r²SCAN predicts that Ba₂O₅Y₂ (C2/m) has a volume of 17.4 Å3/atom.

r²SCAN gives BeCN2 (I-4m2) (+3% biaxial strain in the (001) plane) a volume of 9.9 Å3/atom.

PBEsol gives Ba2LaBiO6 (C2/m) (-3% uniaxial strain along [010]) a volume of 16.5 Å3/atom.

r²SCAN predicts that ordered Sc₀.₂₅Ga₀.₂₅Al₀.₅N (P4̄2m) (uniaxial strain ε = -3% along [001]) has a volume of 11.6 Å3/atom.

EAM (force field) gives Nb (biaxially strained by +1% in the (001) plane) a volume of 18.3 Å3/atom. In the lab, unstrained Nb (Im-3m) shows a volume of 18.07 Å³/atom (diffraction).

PET-MAD-S 1.6 (machine-learned potential) gives In₂LaMgZn (I4̄m2) a volume of 24.2 Å3/atom.

MACE-MPA-0 (machine-learned potential) gives HgOSeY (C2) (remark: doubtful) a volume of 23.1 Å3/atom.

r2SCAN+rVV10 gives Co₄Nb₃Zn (R3̄m) a volume of 13.7 Å3/atom.

r²SCAN predicts that Al₃Co₂Ni (P4/mmm) has a volume of 11.4 Å3/atom.

EAM (force field) predicts that AuNi₂ (Fd3̄m) has a volume of 13.0 Å3/atom.

r²SCAN predicts that AuHfMgZn (F4̄3m) has a volume of 17.7 Å3/atom.

PET-OMAD-S (machine-learned potential) gives Ru3ZrSi2 (P-3m1) a volume of 13.8 Å3/atom.

MACE-MPA-0 (machine-learned potential) gives HInO₃Sr₂ (I4mm) a volume of 16.2 Å3/atom.

MS-PBEl gives Hg₂In₂Sr (I4/mmm) a volume of 27.3 Å3/atom.

BLYP predicts that Mn₂P (I4/mcm) has a volume of 11.5 Å3/atom. As measured, Mn2P (P-62m) has a volume of 12.26 Å³/atom (diffraction).

rVV10 predicts that In₂Pb₂STe₄ (P3̄m1) has a volume of 32.2 Å3/atom.